Calculated properties

Compound, Space group, System, experiment, Theory, Remark, Result
WSTe, "R3m, rhombohedral", at 2 GPa, -, PBE+D3(BJ), -, mean electron mass 0.40 m_e
yttrium scandium indium nitride (YScInN3), "P3m1, trigonal", +1.6% biaxial strain in the (10-10) plane, -, GW (G0W0 from PBE), -, calculated smallest direct gap 2.746 eV
tantalum niobium sulfide (TaNbS5), "Imma, orthorhombic", at 2 GPa, -, PW91, "doubtful: the average over energy may be far from the value at the Fermi level itself, and can even change the other way", density of states within about 0.4 eV of the Fermi level 0.421 states/eV per atom
FePtPdNi intermetallic, "Pmmm, orthorhombic", -3% biaxial strain in the (010) plane, -, EAM (force field), -, "energy relative to the unstrained cell 14.67 meV/atom; mean in-plane stress, positive in tension -6.425 GPa"
Al4Ga2NSb5, "P3m1, trigonal", -, -, GGA-PBEsol, -, density 4.607 g/cm³; mean distance to the nearest neighbour 2.475 Å; lattice constant a 4.194 Å; lattice constant c 20.59 Å; mean distance from the Sb site to its 4 nearest neighbours 2.633 Å
B31 NiSi, -, at 2.5 GPa, NiSi (Pnma) at ambient pressure: volume 12.10 Å³/atom (diffraction), GGA-PBE, -, volume 12.1 Å³/atom
zinc nickel oxide (ZnNi2O4), "Imma, orthorhombic", -, -, GGA-PBE, -, volume 10.2 Å³/atom
CaCsI2Br, "Pmmm, orthorhombic", -2% biaxial strain in the (001) plane, -, LDA, -, "energy relative to the unstrained cell 5.293 meV/atom; mean in-plane stress, positive in tension -1.166 GPa"